rhombohedral Na3Sn2ClF6 [R-3c] was studied in vdW-DF3-opt2, where its enthalpy of formation equals -2.50 eV/atom.
Within GGA-PBEsol, cubic EuF2 [Fm-3m] (remark: the same as without the splitting, since it is a metal in PBEsol) is found to have a highest vibrational frequency at Γ including longitudinal-transverse optical splitting of 281 cm^-1. As measured, it has a zone-centre LO phonon of 347 cm⁻¹ (fluorite, 298 K).
Within r²SCAN, GaF3 [R-3c] is found to have an enthalpy of formation of -2.88 eV/atom. Experimentally, it has a formation enthalpy of -1163 kJ/mol (298 K).
CuAl2O4 spinel was studied in GGA-PBE, where its enthalpy of formation equals -2.23 eV/atom. In experiments on CuAl2O4 (Fd-3m), the formation enthalpy is -1823 kJ/mol, or -2.6984 eV/atom (298 K).
L21 Ni2TiGa was studied in vdW-DF3-opt2, where its lattice constant a equals 5.850 angstrom. Experimentally, it has a = 5.88 Å (diffraction).
ErBiW2O9 [Pnma] was studied in GGA-PBEsol, where its V/N equals 13.5 Å³ per atom. Measurements on it find a volume of 13.79 Å³/atom (293 K, diffraction).
Ti2GeC MAX phase [P63/mmc] was studied in MS2, where its lattice constant a equals 3.069 angstrom and its length of lattice vector c equals 12.882 angstrom. Experimentally, it has a = 3.079 Å (powder).
brucite Mg(OH)2 [P-3m1] was studied in PBE+D3 (remark: of the electrons alone, at long wavelengths), where its refractive index equals 1.63 and its linear birefringence equals 0.0100. Experiment gives it a refractive index of 1.559 (brucite, at 589 nm) and a size of the birefringence of 0.02 (brucite, single crystal, at 589 nm).
rutile FeF2 [P4_2/mnm] was studied in HSE06+D3 (remark: D3 may have made this false), where its bulk modulus B equals 109 GPa. Experimentally, FeF2 (P42/mnm) has a bulk modulus of 100 GPa.
cubic CoSe2 [Pa-3] was studied in DFT-LDA, where its longitudinal sound velocity equals 5.70 km s⁻¹, its transverse elastic wave velocity equals 3.31 km s⁻¹ and its Debye temperature TD equals 439 K. In experiments on it, the Debye temperature is 345 K (calorimetric, low-temperature specific heat).
Within r²SCAN, chalcopyrite CdSiAs2 [I-42d] is found to have a calculated Eg (direct) of 1.06 eV. In experiments on it, the band gap is 1.55 eV (chalcopyrite, at Γ).
trirutile ZnSb2O6 was studied in rVV10, where its enthalpy of formation equals -1.50 eV/atom.
Within MS2, iseite (Mn2Mo3O8) is found to have a magnetic moment per atom of 0.00 μB/atom.
Within PBE+D3, triclinic La4Cu6MnS10 [P-1] (remark: D3 may have made this false) is found to have a V/N of 18.6 Å³ per atom. Experiment gives it a volume of 19.36 Å³/atom (diffraction).
rhombohedral LaAlO3 [R-3c] was studied in BEEF-vdW, where its enthalpy of formation equals -3.33 eV/atom. In the lab, LaAlO3 (R-3c) shows a formation enthalpy of -3588 kJ/mol for La2Al2O6 (298 K).
Within PBE+D3, layered perovskite Sr2RuO4 [I4/mmm] is found to have a bulk modulus B of 143 GPa.
scheelite-type BaWO4 [I41/a] was studied in rVV10 (remark: without LO-TO splitting), where its highest optical phonon frequency at Γ equals 893 cm^-1. When BaWO4 (I41/a) is measured, the highest zone-centre phonon is 924 cm⁻¹ (scheelite, tetragonal, powder, Raman).
EuCdGeSe4 [Ama2] was studied in GGA-PBEsol, where its lattice constant a equals 10.570 angstrom, its cell length b equals 10.397 angstrom and its length of lattice vector c equals 6.630 angstrom. Measurements on it find a = 10.752, b = 10.627, c = 6.674 Å (293 K, X-ray diffraction, on the paper's own axes).
hexagonal Sc5Ga3 [P6_3/mcm] was studied in optB88-vdW, where its magnetic moment per atom equals 0.00 μB/atom.
Within BLYP, Mn5Si3O12 [Ia-3d] is found to have an enthalpy of formation of -2.09 eV/atom.
Within optB88-vdW, K2Zn(CN)4 [Fd-3m] is found to have a polycrystalline shear modulus G of 3.47 GPa, an aggregate Young's modulus of 9.86 GPa, a ν_iso of 0.419, a second-order elastic constant C11 of 26.9 GPa, a second-order elastic constant C12 of 17.0 GPa and a second-order elastic constant C13 of 17.0 GPa.
V2CAs MAX phase was studied in PBE+U (remark: in its own antiferromagnetic order), where its magnetic moment per atom equals 0.00 μB/atom.
Ruddlesden-Popper Sr2TiO4 [I4/mmm] (on the r2SCAN+rVV10 structure) was studied in r²SCAN, where its electronic contribution to the dielectric constant equals 4.55. As measured, it has an electronic permittivity of 4.5 (powder, infrared reflectivity fit).
Within r²SCAN+D3, LaOs2 [P63/mmc] is found to have a magnetic moment per atom of 0.00 μB/atom.
cubic TiRh3 [Pm-3m] was studied in HSE06+D3, where its enthalpy of formation equals -0.82 eV/atom.
CaAl2Si2O7(OH)2·H2O [Cmcm] was studied in r²SCANh, where its calculated bandgap equals 7.05 eV.
anatase (TiO2) was studied in GGA-PBE (remark: the highest polar mode's), where its TO phonon frequency at Γ equals 395 cm^-1.
Within HSE, tetragonal RuO2 [P4_2/mnm] is found to have an enthalpy of formation of -1.09 eV/atom. Experiment gives it a formation enthalpy of -72.8 kcal/mol (298 K).
Within MS2, chalcopyrite MnGeAs2 is found to have a lattice constant a of 5.776 angstrom and a length of lattice vector c of 10.972 angstrom.
monoclinic ZrO2 [P2_1/c] was studied in r²SCAN, Reuss's bound, as under hydrostatic pressure, where its bulk modulus B equals 175 GPa. In experiments on it, the bulk modulus is 187 GPa (single crystal, average of single-crystal elastic constants from Brillouin scattering).
monoclinic K2CuGa3Se6 [C2/c] was studied in r²SCAN+rVV10, where its energy required to separate the solid into free neutral atoms equals 3.55 eV/atom.
orthorhombic CsHoZnTe3 [Cmcm] was studied in revPBE, where its lattice constant a equals 4.486 angstrom, its cell length b equals 17.823 angstrom and its length of lattice vector c equals 11.848 angstrom. Experiment gives it a = 4.376, b = 16.721, c = 11.582 Å (153 K, diffraction, on the paper's own axes).